Calculated properties

## tetragonal ordered In$_{0.75}$Ga$_{0.25}$Te in I422, no. 97
HSEsol results
calculated minimum direct energy gap: 0.516 eV

## orthorhombic bismuth trisulfide (Bi$_2$S$_3$) in Pnma, no. 62, +1% strain applied along the [010] axis
HSE results
calculated minimum direct energy gap: 1.842 eV
measured: Bi2S3 (Pnma): smallest direct gap = 1.7 eV (electrodeposited film)

## rock salt calcia
PBEsol+D4 results
calculated minimum direct energy gap: 3.906 eV
measured: smallest direct gap = 6.88 eV (NaCl structure, 2 K, at X)

## orthorhombic AlB$_3$N$_2$As$_2$ in Pmm2, no. 25
r²SCAN results
calculated minimum direct energy gap: 1.164 eV

## ordered InSe$_{0.5}$S$_{0.5}$, 2D slab, -1.5% equibiaxial in-plane strain
HSE06@PBE results
calculated minimum direct energy gap: 2.955 eV

## YAlN2 in P-6m2
GW (G0W0 from PBE) results
calculated minimum direct energy gap: 1.021 eV

## orthorhombic ordered Zr$_{0.25}$Hf$_{0.75}$O$_2$ in Cmmm, no. 65, [001]–[100] shear strain: +5.4%
PBE0@PBE results
calculated minimum direct energy gap: 6.309 eV

## monoclinic arsenic(III) telluride (As$_2$Te$_3$) in C2/m, no. 12, -0.8% strain applied along the [100] axis
PBE+D3(BJ) results
remark: doubtful: the gap is so narrow that the bands may be crossed or inverted
calculated minimum direct energy gap: 0.436 eV
measured: unstrained As2Te3 (C2/m): band gap = 1.0 eV (298 K)

## layered hexagonal scandium mononitride
GW (G0W0 from LDA) results
calculated minimum direct energy gap: 2.358 eV
measured: ScN (rock-salt, Fm-3m): smallest direct gap = 2.1 eV

## tetragonal RbLaHf$_2$O$_6$ in P4/mmm, no. 123
PBE0 results
calculated minimum direct energy gap: 5.856 eV

## rhombohedral Tl$_3$AsS$_3$ in R3m, no. 160
B3LYP results
calculated minimum direct energy gap: 1.876 eV

## HP3-silicon(IV) sulfide, -4.5% strain along [100], no Poisson relaxation
HSEsol results
calculated minimum direct energy gap: 3.712 eV

## CuAu-I ordered Ga$_{0.5}$In$_{0.5}$As in P$\bar{4}$m2, no. 115, -0.5% (001) biaxial strain
r2SCAN0 results
calculated minimum direct energy gap: 1.608 eV
measured: unstrained Ga0.5In0.5As (alloy, F-43m): band gap = 0.75 eV

## orthorhombic TiGeO$_4$ in Cmmm, no. 65
GGA-PBEsol results
calculated minimum direct energy gap: 1.249 eV

## trigonal ordered Mg$_{0.25}$Cd$_{0.25}$Zn$_{0.5}$S in P3m1, no. 156
HSE06@PBE results
calculated minimum direct energy gap: 2.898 eV

## cubic Rb2SiF6 in Fm-3m, +0.5% uniaxial strain along [001]
GGA-PBE results
calculated minimum direct energy gap: 6.934 eV

## monoclinic ScAlNb$_2$O$_8$ in Cm, no. 8, constrained to the LuAlNb$_2$O$_8$ lattice
HSE results
calculated minimum direct energy gap: 5.237 eV

## monoclinic InGaAlP$_3$ in Cm, no. 8, pressure: 2 GPa
HSE06@PBE results
calculated minimum direct energy gap: 2.404 eV

## InAlS3 in P63/mmc, +1% uniaxial strain along [11-20]
HSE06@PBE results
calculated minimum direct energy gap: 2.191 eV

## w-boron nitride in P6$_3$mc, no. 186, -3% (0001) biaxial strain
PBE0@PBE results
calculated minimum direct energy gap: 10.28 eV
measured: BN (hexagonal (layered), P63/mmc): smallest direct gap = 6.42 eV (film, 300 K, photocurrent excitation spectroscopy)

## wurtzite magnesia in P6$_3$mc, no. 186, +1% (11$\bar{2}$0) biaxial strain
r²SCAN results
calculated minimum direct energy gap: 4.199 eV
measured: unstrained MgO (rock salt, Fm-3m): band gap = 7.7 eV

## HfTi3O8 in P-4m2, -1% biaxial strain in the (100) plane
GGA-PBEsol results
calculated minimum direct energy gap: 2.203 eV

## Pb2OF5 in C2/m
GGA-PBEsol results
calculated minimum direct energy gap: 1.629 eV

## 1T-hafnium disulphide, +3% (0001) biaxial strain
HSE06@PBE results
calculated minimum direct energy gap: 2.742 eV

## rhombohedral YAl$_4$N$_5$ in R$\bar{3}$m, no. 166, -1% (10$\bar{1}$0) biaxial strain
GGA-PBE results
calculated minimum direct energy gap: 1.268 eV

## trigonal Se in P3221
revPBE results
calculated minimum direct energy gap: 0.512 eV
measured: smallest direct gap = 1.95 eV (at an unstated temperature)

## Pb2HfSnO6 in P4/mmm
GGA-PBEsol results
calculated minimum direct energy gap: 2.352 eV

## monoclinic GeSiN$_2$O in P2$_1$, no. 4
GW (G0W0 from PBEsol) results
calculated minimum direct energy gap: 5.834 eV

## tetragonal perovskite barium titanium oxide
GW (G0W0 from LDA) results
calculated minimum direct energy gap: 3.979 eV
measured: smallest direct gap = 3.13 eV (tetragonal, single crystal, 298 K, from k^2 extrapolation, optical absorption edge)

## tetragonal ordered Sc$_{0.25}$Ga$_{0.5}$Al$_{0.25}$N in P$\bar{4}$2m, no. 111
LDA results
calculated minimum direct energy gap: 3.073 eV

## rhombohedral lithium hexafluoroarsenate(V) (LiAsF$_6$) in R$\bar{3}$, no. 148, ε$_{biax}$ = +1.6% in the (0001) plane, all other strains zero
PBE0@PBE results
calculated minimum direct energy gap: 8.984 eV

## trigonal ZrSSe in P3m1, no. 156
GGA-PBEsol results
calculated minimum direct energy gap: 1.158 eV